hybrid DFT (HSE06) gives magnesium cobalt arsenide (Mg2Co3As) (space group No. 166) (remark: doubtful: the run may have ended in a false, metastable or unconverged electronic or spin state) a density of states within about 0.2 eV of the Fermi level of 0.336 states/eV per atom, a spin polarisation near the Fermi level of -24.08 % and a largest spin moment on one atom of 1.788 μB.
MS0 predicts that In3PAs2 (space group No. 119) (remark: doubtful: the gap is so narrow that the bands may be inverted) has a mean electron effective mass of 0.02 electron masses.
B1WC gives Cd2GeO4 (space group I-42m) a volume of 16.1 Å³ per atom. As measured, Cd2GeO4 (Pnma) has a volume of 13.54 Å³/atom (diffraction).
DFT (PBEsol) gives barium calcium rhodium germanide (BaCaRh2Ge2) (space group No. 99) a resistivity at 300 K of 57.5 μΩ cm.